{"formula": "monoclinic La2YLuO6", "sg": "P2_1/c", "case": "point defect V_O^{×} (site 3 of 3), 40-site supercell", "xc": "r²SCAN", "theoretical largest energy gap near the Fermi level [eV]": 2.978, "theoretical gap between the highest occupied and lowest unoccupied levels [eV]": 1.393}
{"formula": "MgCd2ZnSe4", "sg": "Pm", "case": "neutral Se vacancy (next to 1 Cd, 1 Mg and 2 Zn), 32-atom cell", "xc": "HSEsol", "theoretical largest energy gap near the Fermi level [eV]": 2.006, "theoretical gap between the highest occupied and lowest unoccupied levels [eV]": 2.006}
{"formula": "monoclinic Hf3N4", "sg": "C2/m", "xc": "TPSSh", "theoretical largest energy gap near the Fermi level [eV]": 1.648, "theoretical gap between the highest occupied and lowest unoccupied levels [eV]": 1.648, "experiment": "Hf3N4 (cubic Th3P4 type, I-43d): band gap = 1.8 eV (nearly direct; spectroscopy combined with theory, soft X-ray spectroscopy)"}
{"formula": "Rb3CrH6", "sg": "Fm-3m", "case": "neutral Rb vacancy (12-fold site), 40-atom cell", "xc": "HSE", "theoretical largest energy gap near the Fermi level [eV]": 1.187, "theoretical gap between the highest occupied and lowest unoccupied levels [eV]": 0.767, "net spin magnetic moment per cell [μ_B]": 11, "maximum atom-resolved spin moment [μ_B]": 2.782}
{"formula": "beta-V2O5", "xc": "DD-r2SCANH", "theoretical largest energy gap near the Fermi level [eV]": 3.160, "theoretical gap between the highest occupied and lowest unoccupied levels [eV]": 3.160, "experiment": "V2O5 (orthorhombic alpha-V2O5, Pmmn): optical gap = 2.47 eV (powder, UV-Vis absorption)"}
{"formula": "Cu2ZnSnS4", "sg": "I-42m", "case": "Pb substituting for Zn, 1 in 4", "xc": "revPBE0", "theoretical largest energy gap near the Fermi level [eV]": 1.514, "theoretical gap between the highest occupied and lowest unoccupied levels [eV]": 1.514}
{"formula": "monoclinic Sr2InSbO6", "sg": "C2/m", "xc": "HSE", "theoretical largest energy gap near the Fermi level [eV]": 3.502, "theoretical gap between the highest occupied and lowest unoccupied levels [eV]": 3.502, "experiment": "Sr2InSbO6 (P21/c): band gap = 4.2 eV (powder, diffuse reflectance)"}
{"formula": "tetragonal BaWO4", "case": "point defect Cs_Ba, on 1 of 4 sublattice sites", "xc": "TASK", "theoretical largest energy gap near the Fermi level [eV]": 5.724, "theoretical gap between the highest occupied and lowest unoccupied levels [eV]": 0.000}
{"formula": "tetragonal LiAg2SbSe4", "sg": "I-4", "case": "point defect Au_Ag (site 2 of 2), on 1 of 8 sublattice sites", "xc": "GW (G₀W₀@HSE06)", "remark": "doubtful", "theoretical largest energy gap near the Fermi level [eV]": 1.058}
{"formula": "rhombohedral NaBa3BiO6", "sg": "R-3c", "xc": "DD-r2SCANH", "theoretical largest energy gap near the Fermi level [eV]": 4.553, "theoretical gap between the highest occupied and lowest unoccupied levels [eV]": 4.553}
{"formula": "ErAl3B4O12", "sg": "R32", "xc": "GGA-PBEsol", "theoretical largest energy gap near the Fermi level [eV]": 4.708}
{"formula": "monoclinic Ga6Te3SeS2", "sg": "Cm", "case": "point defect Sn_Ga (site 4 of 6), on 1 of 18 sublattice sites", "xc": "rVV10", "theoretical largest energy gap near the Fermi level [eV]": 0.509, "theoretical gap between the highest occupied and lowest unoccupied levels [eV]": 0.000}
{"formula": "monoclinic YSc2N3", "sg": "P2_1/m", "case": "point defect V_N^{×} (next to 5 Sc and 1 Y), 24-site supercell", "xc": "HSE", "theoretical largest energy gap near the Fermi level [eV]": 0.588, "theoretical gap between the highest occupied and lowest unoccupied levels [eV]": 0.000}
{"formula": "La4Y2O9", "sg": "Cm", "case": "neutral O vacancy (site 9 of 9), 30-atom cell", "xc": "HSE", "theoretical largest energy gap near the Fermi level [eV]": 3.425, "theoretical gap between the highest occupied and lowest unoccupied levels [eV]": 1.532}
{"formula": "orthorhombic NaAgN2O4", "sg": "Fdd2", "xc": "TPSS", "theoretical largest energy gap near the Fermi level [eV]": 2.117, "theoretical gap between the highest occupied and lowest unoccupied levels [eV]": 2.117}
{"formula": "orthorhombic H2NiC2N4", "sg": "Pnnm", "case": "point defect Ga_Ni, on 1 of 4 sublattice sites", "xc": "HSE", "remark": "doubtful", "theoretical largest energy gap near the Fermi level [eV]": 1.069}
{"formula": "monoclinic CsRbAg2HfSe4", "sg": "P2", "case": "point defect Hf_Ag^{×} (site 2 of 2), 36-site supercell", "xc": "r²SCAN", "theoretical largest energy gap near the Fermi level [eV]": 1.408, "theoretical gap between the highest occupied and lowest unoccupied levels [eV]": 0.348}
{"formula": "orthorhombic CdSO4", "sg": "Cmcm", "xc": "HSE", "theoretical largest energy gap near the Fermi level [eV]": 5.040, "theoretical gap between the highest occupied and lowest unoccupied levels [eV]": 5.040}
{"formula": "InAlAsSb", "sg": "R3m", "xc": "HSE", "theoretical largest energy gap near the Fermi level [eV]": 0.337, "theoretical gap between the highest occupied and lowest unoccupied levels [eV]": 0.337}
{"formula": "K2IrF6", "sg": "P-3m1", "xc": "r2SCAN+D3(BJ)-ATM", "theoretical largest energy gap near the Fermi level [eV]": 2.485, "theoretical gap between the highest occupied and lowest unoccupied levels [eV]": 0.399}
{"formula": "tetragonal Li2MnSnSe4", "sg": "I-4", "case": "point defect Sb_Mn, on 1 of 4 sublattice sites", "xc": "HSE", "theoretical largest energy gap near the Fermi level [eV]": 1.114, "theoretical gap between the highest occupied and lowest unoccupied levels [eV]": 0.000, "maximum atom-resolved spin moment [μ_B]": 4.475, "experiment": "undoped Li2MnSnSe4 (orthorhombic): band gap = 2.03 eV"}
{"formula": "orthorhombic Y3SbO7", "sg": "Cmcm", "case": "point defect Sn_Sb, on 1 of 4 sublattice sites", "xc": "HSE", "remark": "doubtful: a missing or small moment may come from starting with too little spin, or none", "theoretical largest energy gap near the Fermi level [eV]": 4.912, "theoretical gap between the highest occupied and lowest unoccupied levels [eV]": 0.000}
{"formula": "ZnFePO5", "sg": "P-1", "xc": "HISS", "theoretical largest energy gap near the Fermi level [eV]": 4.465, "theoretical gap between the highest occupied and lowest unoccupied levels [eV]": 4.465, "maximum atom-resolved spin moment [μ_B]": 4.172}
{"formula": "hexagonal NaLiTe", "sg": "P-62m", "case": "point defect Bi_Te (next to 6 Li and 3 Na), on 1 of 9 sublattice sites", "xc": "N12", "theoretical largest energy gap near the Fermi level [eV]": 1.536, "theoretical gap between the highest occupied and lowest unoccupied levels [eV]": 0.000}
{"formula": "trigonal Mo2STe3", "sg": "P3m1", "case": "point defect V_Te^{×} (site 3 of 3), 24-site supercell", "xc": "MN15", "remark": "doubtful: the step to a band edge, which was taken from another method's bands, may not hold here", "theoretical largest energy gap near the Fermi level [eV]": 2.140, "theoretical gap between the highest occupied and lowest unoccupied levels [eV]": 2.140}
{"formula": "Sr4Te3", "sg": "R-3m", "xc": "GGA-PBEsol", "theoretical largest energy gap near the Fermi level [eV]": 0.535, "theoretical gap between the highest occupied and lowest unoccupied levels [eV]": 0.000}
{"formula": "monoclinic K2CdAsH", "sg": "P2_1/m", "xc": "HSE", "theoretical largest energy gap near the Fermi level [eV]": 1.724, "theoretical gap between the highest occupied and lowest unoccupied levels [eV]": 1.724}
{"formula": "orthorhombic Rb2Ag2HfS4", "sg": "C222", "case": "point defect Cs_Rb, on 1 of 8 sublattice sites", "xc": "HSE", "theoretical largest energy gap near the Fermi level [eV]": 2.796, "theoretical gap between the highest occupied and lowest unoccupied levels [eV]": 2.796}
{"formula": "Sn3SeTe2", "sg": "P-3m1", "case": "S substituting for Se, 1 in 4", "xc": "HSE", "remark": "doubtful: the cells may differ in a second way, such as a distortion that only some of them made, so their differences needn't come from the stated change", "theoretical largest energy gap near the Fermi level [eV]": 0.366, "theoretical gap between the highest occupied and lowest unoccupied levels [eV]": 0.366}
{"formula": "trigonal Mg2SiO4", "sg": "P-3m1", "case": "point defect Zr_Mg (site 1 of 2), on 1 of 8 sublattice sites", "xc": "r²SCAN", "theoretical largest energy gap near the Fermi level [eV]": 4.659, "theoretical gap between the highest occupied and lowest unoccupied levels [eV]": 0.000, "experiment": "undoped Mg2SiO4 (forsterite, olivine, Pnma): band gap = 8.8 eV (approximate)"}
{"formula": "monoclinic RbNaZnS2", "sg": "C2/c", "xc": "r2SCAN+D4", "theoretical largest energy gap near the Fermi level [eV]": 2.981, "theoretical gap between the highest occupied and lowest unoccupied levels [eV]": 2.981}
{"formula": "Zn2SiO4", "sg": "I-42d", "xc": "HSE", "theoretical largest energy gap near the Fermi level [eV]": 4.688, "theoretical gap between the highest occupied and lowest unoccupied levels [eV]": 4.688, "experiment": "Zn2SiO4 (willemite, R-3): band gap = 5.4 eV"}